DFT results

Q: What does r2SCAN+D3(BJ) give for V2Pt2S6TeSe (P1)?
A: The cell volume per atom is 19.7 Å³/atom.

Q: What does PET-OMat-S (machine-learned potential) give for tetragonal Mo₂B (#140) (+1% biaxial strain in the (001) plane)?
A: The cell volume per atom is 12.3 Å³/atom.
In experiments on unstrained Mo2B (I4/mcm), the volume is 12.15 Å³/atom (diffraction).

Q: What does DFT-r2SCAN give for Se (P3121) (remark: doubtful: it relaxed to a cell whose proportions differ from the given one's by over 8%)?
A: The cell volume per atom is 29.1 Å³/atom.
Experimentally, Se (P3121) has a volume of 27.26 Å³/atom (diffraction).

Q: What does DFT-r2SCAN give for CoAlSe₃ (#36)?
A: The cell volume per atom is 18.8 Å³/atom.

Q: What does rigid-ion Morse (force field) give for Sn₂ZrO₆ (#162)?
A: The cell volume per atom is 12.1 Å³/atom.

Q: What does CHGNet 0.3.0 (machine-learned potential) give for Cd₃Mg₂S₅ (#119)?
A: The cell volume per atom is 25.0 Å³/atom.

Task: estimate the PET-OMAD-S (machine-learned potential) result for Si₅C (#10).
Answer: cell volume per atom 16.3 Å³/atom

Q: What does DFT-r2SCAN give for Zn₂Hg₄SnCdTe₈ (#8)?
A: The cell volume per atom is 33.4 Å³/atom.

Task: estimate the DFT-PBEsol result for Sn₄PbS₂Te₃ (#139).
Answer: cell volume per atom 28.8 Å³/atom

Task: estimate the DFT-r2SCAN result for ZnCd₂S₂Te (#156) (+1.5% uniaxial strain along [1-100]).
Answer: cell volume per atom 26.6 Å³/atom

Task: estimate the r2SCAN+D3(BJ) result for VAl2 (I4/mmm) (remark: not the ground state).
Answer: cell volume per atom 14.4 Å³/atom

Task: estimate the DFT-r2SCAN result for AlNi₈Gd₂Ge (#71).
Answer: cell volume per atom 13.9 Å³/atom

Q: What does DFT (LDA) give for Pd₂Ru₃Sc₆ (#71)?
A: The cell volume per atom is 17.1 Å³/atom.

Task: estimate the r2SCAN+rVV10 result for C₂H₆O₂ (#19).
Answer: cell volume per atom 7.4 Å³/atom

Q: What does DFT-r2SCAN give for Ti₄CaSrO₁₀ (#1)?
A: The cell volume per atom is 13.0 Å³/atom.

Q: What does DFT-PBEsol give for Cd4SeSPo2 (Ama2)?
A: The cell volume per atom is 31.4 Å³/atom.

Task: estimate the DFT-r2SCAN result for 211 MAX phase AlTi₂C.
Answer: cell volume per atom 13.9 Å³/atom

Task: estimate the DFT-HSE06 result for Ag₂Ge₄O₉ (#29).
Answer: cell volume per atom 12.6 Å³/atom

Q: What does DFT-r2SCAN give for Ni₂Mo₃Nb₄ (#164) (-2.25% uniaxial strain along [1-100])?
A: The cell volume per atom is 15.6 Å³/atom.

Q: What does optB86b-vdW give for CrRhTe (Cmcm) (at 4 GPa)?
A: The cell volume per atom is 18.5 Å³/atom.

Q: What does SOGGA give for AgPt₂PdO₆ (#65) (+2.4% biaxial strain in the (001) plane)?
A: The cell volume per atom is 11.7 Å³/atom.

Task: estimate the DFT-r2SCAN result for ZrMgF₆ (#123).
Answer: cell volume per atom 16.7 Å³/atom

Task: estimate the DFT-PBEsol result for HfFeAl5 (P4/mmm).
Answer: cell volume per atom 15.9 Å³/atom

Q: What does rigid-ion Morse (force field) give for post-perovskite MgGeO₃ (+2% biaxial strain in the (100) plane)?
A: The cell volume per atom is 9.7 Å³/atom.
In experiments on unstrained MgGeO3 (C2/c), the volume is 10.88 Å³/atom (293 K, diffraction).